| Formula | Space group | Functional | Remark | Result | experiment |
|---|---|---|---|---|---|
| SnGeSi2O8 | Pm | SevenNet-l3i5 (machine-learned potential) | without LO-TO splitting | top zone-centre optical mode 872 cm-1 | - |
| Zr₃SSe₄Te | P3m1, #156 | PBE+D3(BJ) | - | atomic volume 24.5 Å^3/atom | - |
| silver barium nitride (AgBa₃N) | P6₃/mmc, #194 | WC | doubtful | density of states within about 0.2 eV of the Fermi energy 0.787 states/eV per atom | - |
| tin silicide (SnSi₂) | I4₁/amd, #141 | DFT-r2SCAN | - | formation enthalpy 0.39 eV per atom | - |
| tantalum niobium carbide (Ta₂NbC₃) | P-62c, #190 | DFT-PBEsol | without LO-TO splitting | top zone-centre optical mode 797 cm-1 | - |
| hcp Sn | - | DFT-PBEsol | - | min. optical phonon freq. at Γ (imag. as negative) 28.59 cm-1 | - |
| lanthanum lutetium aluminum oxide (LaLuAl₂O₆) | P-3m1, #164 | revPBE | - | harmonic mean of the directional hole effective masses 1.886 m_0 | - |
| M'-YTaO4 | P2/c | vdW-DF | - | atomic volume 13.0 Å^3/atom | volume 12.25 Å³/atom (diffraction) |